Calculated properties

[LDA] Hf5Nb3 (Pm, no. 6), at 15 GPa: lattice constant a = 5.252 Å, lattice constant b = 2.801 Å, lattice constant c = 9.619 Å, density = 13.74 g/cm³, mean distance to the nearest neighbour = 2.718 Å, shortest distance from Hf to its first shell of neighbours = 2.686 Å
[GGA-PBEsol] Al2As4In3N (R3m, no. 160): lattice constant a = 4.027 Å, lattice constant c = 49.86 Å, density = 5.066 g/cm³, mean distance to the nearest neighbour = 2.409 Å
[GGA-PBEsol] GeN2Tl (P63/mmc, no. 194), at 3 GPa: lattice constant a = 3.496 Å, lattice constant c = 11.75 Å, density = 8.143 g/cm³, mean distance to the nearest neighbour = 1.898 Å, shortest distance from Tl to its first shell of neighbours = 2.342 Å, longest distance from Tl to its first shell of neighbours = 2.342 Å
[GGA-PBE] NbZr2TiO8 (P-4m2): lattice constant a = 3.557 Å, lattice constant c = 10.44 Å, density = 5.674 g/cm³, mean distance to the nearest neighbour = 2.023 Å
[GGA-PBE] Co3NiSi4 (R3, no. 146): lattice constant a = 6.277 Å, lattice constant c = 7.728 Å, density = 6.572 g/cm³, mean distance to the nearest neighbour = 2.325 Å
[LDA] Li2NbO6Os (R3, no. 146), +2.4% biaxial strain in the (0001) plane: lattice constant a = 5.188 Å, lattice constant c = 13.22 Å, density = 6.355 g/cm³, mean distance to the nearest neighbour = 1.951 Å, shortest distance from Li to its first shell of neighbours = 2.048 Å, longest distance from Li to its first shell of neighbours = 2.075 Å
[GGA-PBE] SnSi3Ge4 (R3m), -1.5% biaxial strain in the (0001) plane: lattice constant a = 4.001 Å, lattice constant c = 40.22 Å, density = 4.409 g/cm³, mean distance to the nearest neighbour = 2.439 Å, shortest distance from Sn to its first shell of neighbours = 2.561 Å, longest distance from Sn to its first shell of neighbours = 2.673 Å
[GGA-PBEsol] Pb3S2Se (P-3m1, no. 164), +0.75% uniaxial strain along [0001]: lattice constant a = 4.210 Å, lattice constant c = 10.41 Å, density = 7.947 g/cm³, mean distance to the nearest neighbour = 2.973 Å, shortest distance from Pb to its first shell of neighbours = 2.960 Å, longest distance from Pb to its first shell of neighbours = 3.039 Å
[GGA-PBE] CLYC (Cl6Cs2LiY): lattice constant a = 10.61 Å, density = 3.191 g/cm³, mean distance to the nearest neighbour = 2.869 Å, shortest distance from Y to its first shell of neighbours = 2.646 Å, longest distance from Y to its first shell of neighbours = 2.646 Å [measured: a = 10.486 Å (diffraction), density 3.31 g/cm³]
[GGA-PBEsol] MgSeTeZn (Pmm2, no. 25), +0.5% biaxial strain in the (001) plane: lattice constant a = 4.231 Å, lattice constant b = 4.298 Å, lattice constant c = 6.012 Å, density = 4.500 g/cm³, mean distance to the nearest neighbour = 2.549 Å, shortest distance from Se to its first shell of neighbours = 2.502 Å
[LDA] GaIn2N5Sc2 (R3m, no. 160), +1.5% biaxial strain in the (0001) plane: lattice constant a = 3.225 Å, lattice constant c = 37.84 Å, density = 6.715 g/cm³, mean distance to the nearest neighbour = 2.229 Å, shortest distance from In to its first shell of neighbours = 2.296 Å, longest distance from In to its first shell of neighbours = 2.317 Å
[GGA-PBE] B8CrMn (C2/m, no. 12): lattice constant a = 7.177 Å, lattice constant b = 2.899 Å, lattice constant c = 7.171 Å, density = 4.352 g/cm³, mean distance to the nearest neighbour = 1.792 Å, β of the conventional cell = 98.31 °
[GGA-PBE] Bi3SbTe6, freestanding sheet, -1.2% uniaxial strain along a shortest lattice vector: lattice constant a = 4.336 Å, lattice constant b = 7.639 Å, mean distance to the nearest neighbour = 3.075 Å, height between the outermost atoms = 7.582 Å, shortest distance from Te to its first shell of neighbours = 2.974 Å, longest distance from Te to its first shell of neighbours = 3.300 Å
[LDA] HfO4Zr (P-4m2, no. 115), +1.5% biaxial strain in the (001) plane: lattice constant a = 3.598 Å, lattice constant c = 5.065 Å, density = 8.452 g/cm³, mean distance to the nearest neighbour = 2.077 Å, shortest distance from Hf to its first shell of neighbours = 2.071 Å, longest distance from Hf to its first shell of neighbours = 2.332 Å
[PBE+U] CoNa2NiO3 (C2/c, no. 15): lattice constant a = 12.64 Å, lattice constant b = 11.04 Å, lattice constant c = 5.560 Å, β of the conventional cell = 114.5 °
[LDA] Ag2AuIn3 (Amm2, no. 38), -1% uniaxial strain along [100]: lattice constant a = 4.362 Å, lattice constant b = 3.296 Å, lattice constant c = 16.16 Å, density = 10.82 g/cm³, mean distance to the nearest neighbour = 2.841 Å, shortest distance from Au to its first shell of neighbours = 2.832 Å
[PBE+D3(BJ)] Ga4In4SSe7 (P3m1, no. 156), at 2 GPa: lattice constant a = 3.827 Å, lattice constant c = 31.36 Å, density = 5.523 g/cm³, mean distance to the nearest neighbour = 2.526 Å, shortest distance from Se to its first shell of neighbours = 2.485 Å, longest distance from Se to its first shell of neighbours = 2.607 Å
[GGA-PBEsol] AlGa6InN8 (Pm, no. 6), +0.5% biaxial strain in the (010) plane: lattice constant a = 5.252 Å, lattice constant b = 3.200 Å, lattice constant c = 11.23 Å, density = 5.914 g/cm³, mean distance to the nearest neighbour = 1.945 Å, shortest distance from In to its first shell of neighbours = 2.097 Å
[GGA-PBE] InGaBi2 (P4/mmm), +1.5% biaxial strain in the (001) plane: lattice constant a = 4.094 Å, lattice constant c = 6.813 Å, density = 8.763 g/cm³, mean distance to the nearest neighbour = 3.328 Å, shortest distance from Bi to its first shell of neighbours = 3.298 Å, longest distance from Bi to its first shell of neighbours = 4.094 Å
[GGA-PBEsol] CdF4Mg (Cmmm, no. 65), -3% biaxial strain in the (010) plane: lattice constant a = 6.747 Å, lattice constant b = 7.054 Å, lattice constant c = 3.144 Å, density = 4.721 g/cm³, mean distance to the nearest neighbour = 1.987 Å, shortest distance from Mg to its first shell of neighbours = 1.906 Å
[GGA-PBE] CdMg2S4Zn (I-42m, no. 121): lattice constant a = 5.712 Å, lattice constant c = 11.27 Å, density = 3.203 g/cm³, mean distance to the nearest neighbour = 2.417 Å, shortest distance from Cd to its first shell of neighbours = 2.567 Å, longest distance from Cd to its first shell of neighbours = 2.567 Å
[GGA-PBEsol] FePt3 (P4/mmm), +0.5% biaxial strain in the (001) plane: lattice constant a = 3.885 Å, lattice constant c = 3.802 Å, density = 18.55 g/cm³, mean distance to the nearest neighbour = 2.718 Å, shortest distance from Fe to its first shell of neighbours = 2.718 Å, longest distance from Fe to its first shell of neighbours = 2.747 Å [measured: unstrained FePt3 (isoferroplatinum, Pm-3m): density 18.42 g/cm³ (calculated from X-ray cell)]
[GGA-PBEsol] Fe3Ni3Pt2 (P4mm, no. 99): lattice constant a = 3.621 Å, lattice constant c = 7.358 Å, density = 12.63 g/cm³, mean distance to the nearest neighbour = 2.537 Å, shortest distance from Fe to its first shell of neighbours = 2.511 Å, longest distance from Fe to its first shell of neighbours = 2.677 Å
[GGA-PBE] Ge8Mo2NiTi (Pm, no. 6): lattice constant a = 6.590 Å, lattice constant b = 3.501 Å, lattice constant c = 8.495 Å, density = 7.477 g/cm³, mean distance to the nearest neighbour = 2.573 Å, β of the conventional cell = 94.71 °